First-principles data

| crystal | symmetry | functional | remark | formation energy per atom [eV/atom] | measured |
|---|---|---|---|---|---|
| KGdOSe | R3m, rhombohedral | SevenNet-l3i5 (machine-learned potential) | - | -2.14 | - |
| Sc2Ni2SnTe | R3m | PET-OMat-S (machine-learned potential) | - | -0.80 | - |
| A15 triniobium aluminide | - | PBEsol | - | -0.18 | formation enthalpy -77 kJ/mol (powder, 298 K, Knudsen effusion vapour pressure) |
| PdPtGeSi | Pm, monoclinic | AM05 | doubtful: it includes the strain energy of another functional's geometry | -0.59 | - |
| iridium copper germanide (IrCuGe2) | Pnnm, orthorhombic | PBEsol | - | -0.18 | - |
| In2Ga2PSb3 | R3m, rhombohedral | PET-OMat-S (machine-learned potential) | - | -0.14 | - |
| ZrGe2Si3N8 | Pm, monoclinic | MACE-MPA-0 (machine-learned potential) | - | -0.74 | - |
| zinc indium telluride | I-4, tetragonal | PET-OMAD-S (machine-learned potential) | - | -0.32 | - |
| akimotoite (magnesium metasilicate) | R-3, rhombohedral | PBEsol | doubtful: it includes the strain energy of another functional's geometry | -2.79 | formation enthalpy -1486.6 kJ/mol (ilmenite, 298 K) |
| Ta2Nb4CN2 | C2, monoclinic | PBE | - | -0.84 | - |
| B1 lanthanum monotelluride | - | MS2 | doubtful: it includes the strain energy of another functional's geometry | -1.68 | formation enthalpy -279.2 kJ/mol (298 K, Knudsen effusion mass spectrometry) |
| Mg2SO | P4/mmm, tetragonal | MACE-MPA-0 (machine-learned potential) | - | -1.69 | - |
| Al3PAs2 | P3m1, trigonal | MACE-MPA-0+D3(BJ) (machine-learned potential) | - | -0.47 | - |
| tantalum niobium oxide (TaNb5O15) | P1, triclinic | LAK | doubtful: it includes the strain energy of another functional's geometry | -2.99 | - |
| ZrPbPBr | Pmn2_1, orthorhombic | PBE+D3(BJ) | - | -0.79 | - |
| GeCSi10 | Cm, monoclinic | LDA | - | 0.14 | - |